At the r2SCAN meta-GGA level, Sc3Ni2Ag3 (P-62m) shows an elastic constant C33 of 121.4 GPa, an elastic constant C44 of 39.95 GPa, a Poisson's ratio (Hill average) of 0.333, a longitudinal speed of sound in a polycrystal of 4.654 km/s, a transverse speed of sound in a polycrystal of 2.332 km/s and an elastic Debye temperature of 301.1 K.

According to HSE06 hybrid DFT, Co4FePtNi12 (P-1) (under uniaxial strain of +1% in the [100] direction) has a density of states within about 0.4 eV of the Fermi level of 0.263 states/eV per atom, a spin polarisation near the Fermi level of -20.63 % and a largest spin moment on one atom of 3.344 μB.

At the DFT (PBEsol) level, YCo2P2 (I4/mmm) shows a lattice constant a of 3.787 Å, a lattice constant c of 9.319 Å, a density of 6.679 g/cm³ and a mean distance to the nearest neighbour of 2.357 Å.

Measurements on Mg2PN3 (Cmc21) find a volume of 10.87 Å³/atom (diffraction). According to DFT (PBEsol), Mg2PN3 (Cmce) has a volume of 10 Å³/atom.

At the MS-PBEl level, ordered SrTe0.5Se0.5S (Pm) (remark: doubtful: it includes the strain energy of another functional's geometry) shows a formation energy of -1.3 eV/atom.

According to HSE06 hybrid DFT, chalcostibite CuSbS2 (Pnma) (at 1.5 GPa) has a longest distance from S to its first shell of neighbours of 2.429 Å and a change in volume of -2.870 %.

At the DFT (PBEsol) level, hexagonal delafossite YCuO2 (-4.5% (0001) biaxial strain) (remark: doubtful: two programs disagree under PBEsol) shows an extinction coefficient at 193 nm of 0.809.

At the rSCAN level, NaCl-type indium monophosphide shows a density of states within about 0.2 eV of the Fermi level of 0.506 states/eV per atom and a mean Fermi velocity of 6.997 10⁵ m/s.

At the r2SCAN+rVV10 level, Mo3ReSe4Te4 (Pm) (under uniaxial strain of +0.5% in the [010] direction) shows a longest distance from Te to its first shell of neighbours of 2.759 Å and a mean transverse strain of -0.160 %.

At the r2SCAN meta-GGA level, Hf6CoGa2 (P-62m) shows a reflectance at 589 nm of 47.09 %, a refractive index at 589 nm of 3.271 and a refractive index at 193 nm of 1.711.

According to MACE-MPA-0 (machine-learned potential), In2PbFeCl6 (R-3) (under uniaxial strain of -0.8% in the [11-20] direction) has an energy relative to the unstrained cell of 0.097 meV/atom and a uniaxial stress, positive in tension of -0.127 GPa.

According to PBEsol+SOC, SmCoSi (P4/nmm) has a magnetic moment of 2.0 μB/atom.

Experimentally, unstrained RbF (Fm-3m) has an electronic permittivity of 1.96 and a refractive index of 1.388 (at 2000 nm). According to DFT (PBEsol), rock-salt rubidium fluoride (Fm-3m) (under uniaxial strain of -2% in the [110] direction) has a lowest optical phonon at the zone centre (negative if imaginary) of 143.6 cm⁻¹, a mean electronic relative permittivity of 2.149 and a long-wavelength refractive index (mean over directions) of 1.466.

At the DFT-LDA level, C10Br8 (P2_1/c) (remark: doubtful: it includes the strain energy of another functional's geometry) shows a formation energy of 0.1 eV/atom.

At the r2SCAN meta-GGA level, BaCaNH (P63mc) (+1.2% uniaxial strain along [0001]) shows a theoretical smallest direct gap of 2.096 eV.

According to PET-OMat-S (machine-learned potential), Ti3HfCN3 (P4/mmm) has a lowest optical phonon at the zone centre (negative if imaginary) of 188.9 cm⁻¹.